{"compound": "AlPO4", "space_group": "#63", "method": "DFT-r2SCAN", "bulk modulus [GPa]": 135, "experiment": "bulk modulus = 118 GPa"}
{"compound": "KPbBiTeO6", "space_group": "#1", "method": "DFT-r2SCAN", "bulk modulus [GPa]": 51}